{"compound": "alpha-tungsten disilicide", "system": "(110) facet, film 4.5 angstroms in thickness", "method": "AM05", "calculated bandgap [eV]": 0.00, "experiment": "WSi2 (hexagonal, P6222): band gap 0.4 eV (film, thermal gap from intrinsic region above 800 K, metastable phase, sheet resistivity vs temperature)"}
{"compound": "orthorhombic ordered Zr₀.₇₅Ti₀.₂₅Se₂", "space_group": "No. 25", "system": "2D sheet, number of layers: 2", "method": "HSE03", "remark": "doubtful: differences from other cells or methods may come from unequal k-meshes, smearings or other settings", "calculated bandgap [eV]": 0.88}
{"compound": "monoclinic ordered SnS₁.₇₅Se₀.₂₅", "space_group": "No. 8", "method": "HSE06@PBE", "calculated bandgap [eV]": 1.77}
{"compound": "SnS", "space_group": "Pnma", "system": "(010) surface, 10.0 Å film", "method": "MS2", "calculated bandgap [eV]": 0.80, "experiment": "bulk SnS (Pnma): band gap 1.06 eV (single crystal, 300 K, indirect, XPS and IPES)"}
{"compound": "rhombohedral gallium(III) phosphide", "space_group": "No. 166", "system": "(0001) facet, film 6.4 angstroms in thickness", "method": "HSE06@PBE", "calculated bandgap [eV]": 2.51, "experiment": "bulk GaP (zincblende, F-43m): band gap 2.25 eV (indirect)"}
{"compound": "beta-Si3N4", "space_group": "P63/m", "system": "(0001) surface, 4.4 Å film", "method": "PBE+D3", "calculated bandgap [eV]": 1.21, "experiment": "bulk Si3N4 (γ, spinel, Fd-3m): band gap 5.05 eV"}
{"compound": "GeSiO4", "space_group": "F222", "method": "DFT-PBE", "calculated bandgap [eV]": 3.44}
{"compound": "Ga3Al2P4As", "space_group": "R3m", "system": "(11-20) surface, 7.9 Å film", "method": "hybrid DFT (HSE06)", "calculated bandgap [eV]": 1.96}
{"compound": "tetragonal intermetallic MnFe₂Co", "space_group": "No. 99", "system": "(110) facet, film 6.0 angstroms in thickness", "method": "DFT-PBE", "calculated bandgap [eV]": 0.00}
{"compound": "trigonal ordered InSe₀.₅S₀.₅", "space_group": "No. 156", "system": "2D sheet, number of layers: 2", "method": "r²SCAN+D3(BJ)", "calculated bandgap [eV]": 1.66}
{"compound": "rhombohedral SnBiSbTe₄", "space_group": "No. 160", "method": "DFT (LDA)", "calculated bandgap [eV]": 0.23}
{"compound": "rhombohedral ordered TiAl₀.₅Ga₀.₅O₃", "space_group": "No. 146", "method": "SCAN", "calculated bandgap [eV]": 0.00}
{"compound": "cubic ordered K₀.₅Rb₀.₅MnF₃", "space_group": "No. 225", "method": "DFT (r2SCAN)", "remark": "not the ground state", "calculated bandgap [eV]": 2.35}
{"compound": "monoclinic intermetallic AgCu", "space_group": "No. 12", "system": "(001) facet, film 4.3 angstroms in thickness", "method": "vdW-DF-C09", "calculated bandgap [eV]": 0.00}
{"compound": "orthorhombic perovskite sodium tantalum oxide", "space_group": "No. 62", "system": "(001) facet, film 5.5 angstroms in thickness", "method": "hybrid DFT (HSE06)", "calculated bandgap [eV]": 5.01, "experiment": "bulk NaTaO3 (perovskite, Pnma): band gap 4.0 eV (approximate)"}
{"compound": "palladium nickel germanide (PdNiGe₂)", "system": "slab cut parallel to the (100) plane, around 9 Å in thickness, indices relative to the ordered structure's axes, outermost Ni exchanged for Co", "method": "DFT (r2SCAN)", "calculated bandgap [eV]": 0.00}
{"compound": "cubic aluminum nitride", "space_group": "No. 225", "system": "(001) facet, film 10.1 angstroms in thickness", "method": "DFT-PBE", "calculated bandgap [eV]": 3.29, "experiment": "bulk AlN (hexagonal): band gap 6.2 eV (300 K, direct)"}
{"compound": "trigonal dititanium carbide", "space_group": "No. 166", "system": "(11-20) facet, film 7.7 angstroms in thickness", "method": "DFT (LDA)", "calculated bandgap [eV]": 0.00}
{"compound": "monoclinic SnSi₂O₆", "space_group": "No. 15", "system": "(001) facet, film 7.7 angstroms in thickness", "method": "DFT-PBEsol", "calculated bandgap [eV]": 0.00}
{"compound": "HfTi2N3", "space_group": "C2/c", "system": "(010) surface, 13.8 Å film", "method": "DFT-PBE", "calculated bandgap [eV]": 0.00}
{"compound": "orthorhombic ordered RbSnCl₂.₅Br₀.₅", "space_group": "No. 65", "method": "PBE0", "calculated bandgap [eV]": 1.88}
{"compound": "monoclinic ordered TiNb₀.₅Ta₀.₅Al₄", "space_group": "No. 8", "method": "DFT-PBEsol", "calculated bandgap [eV]": 0.00}
{"compound": "tetragonal Ti₂CO₂", "space_group": "No. 119", "system": "(100) facet, film 9.8 angstroms in thickness", "method": "hybrid DFT (HSE06)", "calculated bandgap [eV]": 0.88}
{"compound": "trigonal magnesium zinc oxide (Mg₂ZnO₃)", "space_group": "No. 164", "system": "(10-10) facet, film 10.4 angstroms in thickness", "method": "hybrid DFT (HSE06)", "calculated bandgap [eV]": 1.19}
{"compound": "tetragonal ordered Sn₀.₂₅Si₀.₂₅Ge₀.₅", "space_group": "No. 122", "system": "(110) facet, film thickness: 6.3 Å, termination: H", "method": "GLLB-SC", "calculated bandgap [eV]": 1.98}
{"compound": "wurtzite boron phosphide", "space_group": "No. 186", "system": "(10-10) facet, film 13.8 angstroms in thickness", "method": "WC", "calculated bandgap [eV]": 0.49, "experiment": "bulk BP (F-43m): band gap 2.1 eV"}
{"compound": "CuAlTe2", "space_group": "I-42d", "method": "PBE+D3(BJ)", "calculated bandgap [eV]": 1.00, "experiment": "band gap 2.06 eV (chalcopyrite, 300 K)"}
{"compound": "BaCl2", "system": "(001) film, about 9 Å thick, with F for the outermost Cl", "method": "DFT (LDA)", "calculated bandgap [eV]": 4.82}
{"compound": "δ-gallium(II) selenide", "space_group": "No. 186", "system": "2D sheet, number of layers: 4", "method": "HSE06@PBE", "calculated bandgap [eV]": 1.80, "experiment": "GaSe (P63mc): band gap 2.3 eV (film, 3 layers, 77 K, scanning tunnelling spectroscopy)"}
{"compound": "rhombohedral ordered Sn₀.₂₅Si₀.₇₅", "space_group": "No. 160", "system": "(11-20) facet, film thickness: 8.1 Å, termination: H", "method": "DFT (r2SCAN)", "calculated bandgap [eV]": 1.39}
{"compound": "trigonal ordered ZnS₀.₅Se₀.₅", "space_group": "No. 156", "method": "revPBE+D3(BJ)", "calculated bandgap [eV]": 1.52}
{"compound": "rhombohedral dibarium nitride", "space_group": "No. 166", "system": "(10-11) facet, film 6.7 angstroms in thickness", "method": "r²SCAN+D3(BJ)", "calculated bandgap [eV]": 0.00, "experiment": "bulk Ba2N (R-3m): band gap 0 eV (metallic, no gap)"}